Calculations on zinc-blende ZnS in F-43m (-1.2% biaxial strain in the (001) plane) with PET-OMat-S (machine-learned potential) (remark: without LO-TO splitting) yield an ω_max(Γ) of 267 cm^-1. When unstrained ZnS (F-43m) is measured, the highest zone-centre phonon is 278 cm⁻¹ (at 16 K, by Raman scattering).
With PBE+D3(BJ), we obtain for InGaSSe in R3m, #160 ([11-20] axis strained uniaxially by -1.5%) (remark: without LO-TO splitting) an ω_max(Γ) of 296 cm^-1.
With DFT-PBEsol, we obtain for SrPbTi2O6 in Amm2 (-2% biaxial strain in the (001) plane) a lattice parameter a of 3.815 Å, a cell length b of 7.621 Å, a unit cell dimension c of 8.531 Å, a density of 6.515 g/cm^3, an average nearest-neighbor distance of 1.989 Å and a minimum first-shell distance around Pb of 2.426 Å.
Calculations on AuCNS in P63mc, #186 with PBEsol0 yield a calculated lowest direct bandgap of 2.554 eV.
Calculations on an isolated sheet of NaGaSeTe (in the unit cell of InGaSeTe) with DFT-PBEsol yield a density of states within about 0.2 eV of the Fermi energy of 1.089 states/eV per atom.
With HSE06@PBE, we obtain for an isolated sheet of MoSSe (in-plane ε_xx = ε_yy = +3%) a calculated bandgap of 1.45 eV.
Calculations on LaNbO4 in P-4m2, #115 with DFT-PBE yield a volume per atom of 12.8 A^3/atom. Experiment gives LaNbO4 (C2/c) a volume of 13.85 Å³/atom (diffraction).
Calculations on Re2Se3Te in P3m1 (on the lattice of W2Se3Te) with WC yield a magnetic moment of 0.04 μB/atom.
With rev-vdW-DF2, we obtain for MnGeCl6 in R3 a heat of formation of -1.01 eV atom⁻¹.
Calculations on In2SeS in P3m1, #156 (at a pressure of 4.5 GPa) with rev-vdW-DF2 yield a volume per atom of 25.6 A^3/atom.
With DFT-PBEsol, we obtain for a sheet of PbFI (+0.75% biaxial strain in its plane) a conduction band minimum below the vacuum level of 4.28 eV.
With DFT-r2SCAN, we obtain for rutile VO2 in P42/mnm (remark: doubtful) a largest on-site spin moment of 0.888 μB.
With DFT-PBE, we obtain for NiZnInP in P3m1, #156 a density of 6.378 g/cm^3, an average nearest-neighbor distance of 2.384 Å, a lattice parameter a of 3.776 Å, a unit cell dimension c of 5.690 Å and an average distance from the P site to its 9 nearest neighbors of 2.703 Å.
Calculations on cubic PbTiO3 with DFT-PBEsol yield a volume per atom of 12.0 A^3/atom. In experiments on PbTiO3 (P4mm), the volume is 12.63 Å³/atom (diffraction).
With DFT-PBE, we obtain for AgCuBr2 in P3m1, #156 (under biaxial strain of +1.5% in the (0001) plane) a CBM effective mass of 0.15 m_e.
Calculations on T′-La2PdO4 (at a pressure of 6 GPa) with DFT-r2SCAN (remark: doubtful) yield a density of states within about 0.2 eV of the Fermi energy of 0.254 states/eV per atom.
Calculations on Ga2PAs in Pmn21 (+2% biaxial strain in the (001) plane, other dimensions held) with HSE06@PBE yield a calculated bandgap of 1.51 eV. In experiments on unstrained Ga2PAs (alloy, F-43m), the band gap is 2.0 eV (300 K).
With revPBE, we obtain for Ni4As3Bi in Pmm2 (-0.5% uniaxial strain along [100]) a density of states within about 0.2 eV of the Fermi energy of 0.628 states/eV per atom.
Calculations on BeCd4Se2Te3 in Cm, #8 ([001] axis strained uniaxially by -1%) with DFT (LDA) yield a calculated bandgap of 0.46 eV.
With PBE+D3(BJ), we obtain for PbSiCl6 in C2, #5 ([100] axis strained uniaxially by -1.2%) a first-shell Cl bond distance (max.) of 2.258 Å and an average transverse strain of 0.398 %.
With PBEsol0, we obtain for InScO3 in R3c (at 20 GPa) a calculated lowest direct bandgap of 5.638 eV.
With r²SCAN+D3(BJ), we obtain for Sn5MgO6 in P4mm, #99 a harmonic average of the effective mass of holes over crystal directions of 1.347 m_e.
Calculations on K2Li3GaO4 in P21/c, #14 (under biaxial strain of -1.6% in the (001) plane) with HSE06@PBE yield a calculated bandgap of 5.22 eV.
With DFT-PBEsol, we obtain for BaPbZr2O6 in I4mm, #107 ([100] axis strained uniaxially by +0.5%) (remark: doubtful) a harmonic average of the effective mass of holes over crystal directions of 1.125 m_e.